Simulation summary

| Crystal | Space group | System | Method | Remark | Result | experiment |
|---|---|---|---|---|---|---|
| cubic LaAlO3 | Pm-3m | +3% uniaxial strain along [110] | CHGNet 0.3.0+D3(BJ) (machine-learned potential) | - | volume 11.0 Å³ per atom | unstrained LaAlO3 (Pm-3m): volume = 11.11 Å³/atom (diffraction) |
| La2ScAlO6 | P4/mmm | - | hybrid DFT (HSE06) | - | calculated smallest direct gap 4.356 eV | - |
| PbGeO3 | R32 | - | r²SCAN+rVV10 | - | formation energy -1.36 eV per atom | - |
| FeNiB2 | I-4m2 | - | DFT (LDA) | - | net magnetic moment 0.20 μB per atom | - |
| ordered Ta0.5Nb0.5N | No. 25 | - | DFT (PBEsol) | - | volume 10.6 Å³ per atom | - |
| ordered Ga0.5Al0.5N | No. 156 | biaxial ε∥ = -1.6%, (0001) plane | HSE06@PBE | - | calculated band gap 4.09 eV | - |
| SiCO4 | No. 4 | - | DFT (LDA) | - | volume 9.9 Å³ per atom | - |
| 2H-tungsten disulfide | - | -2.25% [11-20] uniaxial strain, lateral dimensions fixed | GFN1-xTB (tight binding) | doubtful: it relaxed to a cell whose proportions differ from the given one's by over 8% | hole mass (harmonic mean over directions) 0.668 m_e; energy relative to the unstrained cell 5.912 meV/atom; uniaxial stress, positive in tension -5.093 GPa | WS2 (single-layer 2H, P63/mmc): hole mass = 0.45 m_e (monolayer, doped, 85 K, ARPES) |
| Sb2SeTe2 | No. 160 | +2% [11-20] uniaxial strain, lateral dimensions fixed | vdW-DF-cx | - | energy relative to the unstrained cell 3.218 meV/atom; uniaxial stress, positive in tension 1.598 GPa | - |
| Ga8Te3Se3S2 | No. 6 | +6.75% [100]/[010] shear strain | PBE+D3(BJ) | - | hole mass (harmonic mean over directions) 0.213 m_e; energy relative to the unstrained cell 11.53 meV/atom; shear stress 2.111 GPa | - |
| ordered Ta0.5Nb0.5Co2 | No. 187 | ferromagnetic configuration | DFT (PBEsol) | - | formation energy -0.23 eV per atom | - |
| L11 NiCu | No. 166 | - | DFT (PBEsol) | without LO-TO splitting | highest zone-center phonon frequency 298 cm⁻¹ | - |
| Pb2ScSbO6 | Amm2 | - | LDA+U | - | hole mass (harmonic mean over directions) 0.592 m_e | - |
| 4H-silicon carbide | - | biaxial ε∥ = +1.5%, (0001) plane | GFN1-xTB (tight binding) | - | energy relative to the unstrained cell 7.569 meV/atom; mean in-plane stress, positive in tension 6.996 GPa | - |
| Sb4As3I3 | C2/m | - | PBE+D3(BJ) | - | shortest distance from Sb to its first shell of neighbours 2.799 Å; longest distance from Sb to its first shell of neighbours 3.581 Å | - |
| TaVO5 | No. 11 | +1.12% [010]/[001] shear strain | DFT (PBE) | - | calculated band gap 1.55 eV | - |